Simulation summary

Compound	Space group	Case	Method	Volume [Å³/atom]	lab value
Lu2SeO5	Aem2, no. 39	-	r²SCAN+rVV10	13.5	-
Mo2Ag2CuAl3	P4mm, no. 99	-	r²SCAN	15.2	-
Ag2UF6	P-62m, no. 189	-	HISS	14.1	-
CrTa4NbB6	P2/m, no. 10	-	OFR2	11.5	-
PtZn8	I4/mmm	-	PBEsol	13.8	-
Sr3Bi2S4Te2	R-3m, no. 166	-	SevenNet-l3i5+D3(BJ) (machine-learned potential)	28.7	-
Mn5Si2	C2/m, no. 12	-	PET-OMat-S (machine-learned potential)	11.0	Mn5Si2 (P41212): volume = 12.35 Å³/atom (diffraction)
Ti3VAl2N2	P-3m1	-	PBEsol	12.5	-
PtAu4Cu3	Pmmm	-	r²SCAN	15.1	-
C5FeO5	C2/c	at 6 GPa	r²SCAN+D3(BJ)	11.9	C5FeO5 (C2/c) at ambient pressure: volume = 16.01 Å³/atom (diffraction)
RuPd3Ge4	Pm, no. 6	(001) in-plane biaxial strain of +2%	r²SCAN	16.0	-
Hf3TiRh4Ge4	Pm, no. 6	-	PBEsol	15.8	-